CdAs2 in I4122 was studied in r2SCAN+rVV10, where its calculated largest eigenvalue gap in the neighborhood of the Fermi level equals 0.615 eV and its calculated occupied-unoccupied gap equals 0.615 eV. Experimentally, CdAs2 (I4122) has a band gap of 1.0 eV (tetragonal).

Co_Rh in strontium gold rhodium germanide Sr3Au2Rh2Ge4 in #12 (1 of 6 replaced) was studied in r2SCAN, where its N(E) within ~0.4 eV of E_F equals 0.404 states/eV per atom, its spin polarisation in the vicinity of the Fermi level equals 6.78 %, its total spin moment m_s of the cell equals 1.239 μB and its largest atomic spin magnetic moment equals 1.296 μB.

Within optB88-vdW, Co substituting for Al (next to 8 Al and 4 Ti) in TiAl2 in I41/amd (1 in 16) is found to have a N(E) within ~0.4 eV of E_F of 0.552 states/eV per atom.

Within PBEsol, a (010)-oriented surface of La2NiAgZn intermetallic in #11 (4.5-Å-thick slab) is found to have a work function of 3.06 eV.

Within HSE06, Sc3VRu4 in P4/mmm is found to have a N(E) within ~0.4 eV of E_F of 0.343 states/eV per atom.

A 2D form of ScTeI in #59 (N = 3 layers) was studied in HISS, where its calculated E_g (direct) equals 1.841 eV and its orientationally averaged effective hole mass (harmonic average) equals 0.270 mₑ.

Ga3Al3S6Te2Se in #8 was studied in r2SCAN, where its enthalpy of formation equals -0.85 eV atom⁻¹.

N_B in yttrium hexaboride in #221 (1 of 48 replaced) was studied in HSE06 (remark: doubtful: it includes the strain energy of another functional's geometry), where its substitution energy E_sub equals 2.80 eV.

Within HSE06, ordered In0.5Al0.5P0.25As0.75 in #38 is found to have a calculated largest eigenvalue gap in the neighborhood of the Fermi level of 1.659 eV and a calculated occupied-unoccupied gap of 1.659 eV.

Within r2SCAN+SOC, Ba2Cd intermetallic in #139 is found to have a cell volume per atom of 47.4 Å³/atom. In experiments on Ba2Cd (I4/mmm), the volume is 46.23 Å³/atom (diffraction).

Within LDA, I_Se (site 3 of 3) in Tl2SiSe3 in #2 (with 5.56% iodine) is found to have a calculated largest eigenvalue gap in the neighborhood of the Fermi level of 0.889 eV and a calculated occupied-unoccupied gap of 0.228 eV. In the lab, undoped Tl2SiSe3 (phase not stated) shows a band gap of 2.1 eV.

Within LDA, a (010)-oriented surface of indium aluminum nitride InAl2N3 in #9 (14.6-Å-thick slab) is found to have an ionization potential (IP) of 5.52 eV.

Within r2SCAN, neutral S_Br in a sheet of ZrSHBr (48-atom supercell) is found to have a thickness excluding van der Waals radii of 3.632 Å, an average outward displacement of the defect's nearest neighbors of 0.011 Å and a maximum host-atom displacement of 0.094 Å.

Sc4PdZnGa2 intermetallic in #166 was studied in SevenNet-0 (machine-learned potential), where its C44 equals 11.61 GPa, its ν_H equals 0.418, its polycrystalline P-wave velocity equals 4.263 km s⁻¹, its polycrystalline shear wave velocity equals 1.604 km s⁻¹ and its elastic Debye temperature θ_D equals 203.6 K.

Within PBEsol, Ga_Si (site 3 of 4) in Ni3Pt3Ge2Si4 in #25 (1 of 16 replaced) is found to have a N(E) within ~0.4 eV of E_F of 0.271 states/eV per atom.

Within mBEEF, Cl_S (site 3 of 3) in ordered TiPtS1.5Se2.5 in #6 (with 16.7% chlorine) is found to have a N(E) within ~0.4 eV of E_F of 0.362 states/eV per atom.

Within HSE06, ordered ZnS0.5Se0.375Te0.125 in #156 is found to have a calculated largest eigenvalue gap in the neighborhood of the Fermi level of 1.232 eV and a calculated occupied-unoccupied gap of 1.232 eV.

A (10-10)-oriented surface of RuIr2Co2 intermetallic in #164 (6.9-Å-thick slab) was studied in r2SCAN (remark: doubtful), where its work function equals 4.67 eV.

Within r2SCAN, the (11-20) surface of KTe in P63/mmc (5.6 Å film) is found to have an ionization potential (IP) of 3.40 eV.

Within HSE06, a (100)-oriented surface of magnesium manganese phosphide MgMnP in #129 (3.7-Å-thick slab) is found to have a calculated E_gap of 0.00 eV.

The (001) surface of FeSeS in P213 (8.3 Å film) was studied in PET-OMat-S (machine-learned potential), where its surface energy per unit area equals 0.87 J m-2.

ZnMg3Hg2SSe5 in #8 was studied in LDA, where its calculated E_gap equals 0.93 eV.

A sheet of TaSn4S5Se5 in Cm (2 layers) was studied in LDA (remark: doubtful), where its work function equals 5.59 eV.

Within HSE06, Ti3SnO8 in Immm is found to have a cell volume per atom of 10.8 Å³/atom.

Within HSE06, neutral V_O (site 1 of 2) in strontium titanium oxide Sr2Ti2O5 in #123 (36-atom supercell) is found to have a N(E) within ~0.4 eV of E_F of 0.210 states/eV per atom.

Within HSE06, neutral V_Y in ZrYPSe in #160 (28-atom host supercell, chemical potentials taken from the elemental phases) (remark: doubtful: it includes the strain energy of another functional's geometry) is found to have a defect formation energy of 3.10 eV.

Within HSE06, La2RuIr3 in P63/mmc is found to have a N(E) within ~0.4 eV of E_F of 0.538 states/eV per atom.

A (100)-oriented surface of palladium selenide Pd5Se in #12 (11.5-Å-thick slab) was studied in r2SCAN+SOC, where its N(E) within ~0.2 eV of E_F equals 0.787 states/eV per atom.

Within r2SCAN, In substituting for Sn (next to 3 Ge and 1 Sn) in Sn3Ge5Si4 in Cm (1 in 9) (remark: doubtful) is found to have a substitution energy E_sub of 0.23 eV.

Within PBEsol, Zr_Np in NpAl3 intermetallic in #221 (1 of 8 replaced) (remark: not the ground state) is found to have a lattice parameter a of 4.193 Å, an average nearest-neighbor distance at the 12-coordinate dopant site of 2.943 Å and a ΔV/V (per-atom volumes) of -1.395 %.

Mn_Li (3-fold site) in TiLi2TeO6 in #146 (1 of 8 replaced) was studied in mBEEF (remark: doubtful: the moment doesn't fit the electron count, so bands are partly filled on this k-mesh), where its total spin moment m_s of the cell equals 4.889 μB and its largest atomic spin magnetic moment equals 4.508 μB.

S_Se in Y4AsP2Se in #10 (1 of 4 replaced) was studied in HISS, where its N(E) within ~0.4 eV of E_F equals 0.193 states/eV per atom.